According to GGA-PBEsol, cubic CsI has a volume of 45.7 A^3/atom. As measured, CsI (Pm-3m) has a volume of 47.62 Å³/atom (diffraction).

At the GGA-PBEsol level, trigonal SrMn2As2 (P-3m1) (FM spin arrangement) shows a volume of 19.6 A^3/atom.

According to SCAN, Be2TeSe (P-4m2) has a volume of 19.7 A^3/atom.

According to GGA-PBEsol, monoclinic ordered Zr0.5Ti0.5Si0.5Ge0.5 (Pm) (+1.6% [010] uniaxial strain) has a volume of 16.6 A^3/atom.

At the PET-OMAD-S (machine-learned potential) level, monoclinic YAlGa2N4 (Cm) shows a volume of 10.4 A^3/atom.

At the SevenNet-l3i5 (machine-learned potential) level, MnP-type NiSi (Pnma) (at a pressure of 6 GPa) shows a volume of 11.8 A^3/atom. When NiSi (Pnma) at ambient pressure is measured, the volume is 12.15 Å³/atom (diffraction).

At the GGA-PBEsol level, orthorhombic HfTi2TaSi4 (Pmmm) (at a pressure of 16 GPa) shows a volume of 13.9 A^3/atom.

According to MACE-MPA-0 (machine-learned potential), monoclinic LuScAl2O6 (P2_1/c) has a volume of 11.2 A^3/atom.

According to PET-OMat-S+D3(BJ) (machine-learned potential), trigonal ordered In0.25Ga0.75Se (P3m1) (-0.75% [11-20] uniaxial strain) has a volume of 25.5 A^3/atom.

According to GGA-PBEsol, rhombohedral Al2O3 (R-3) (under biaxial strain of -3% in the (0001) plane) has a volume of 8.7 A^3/atom. Measurements on unstrained Al2O3 (R-3c) find a volume of 8.48 Å³/atom (diffraction).

At the SevenNet-l3i5 (machine-learned potential) level, cubic Fe2RuGa (Fm-3m) shows a volume of 13.1 A^3/atom.

At the r²SCAN level, orthorhombic ordered Zr0.25Hf0.75Si (Cmc2_1) shows a volume of 17.1 A^3/atom.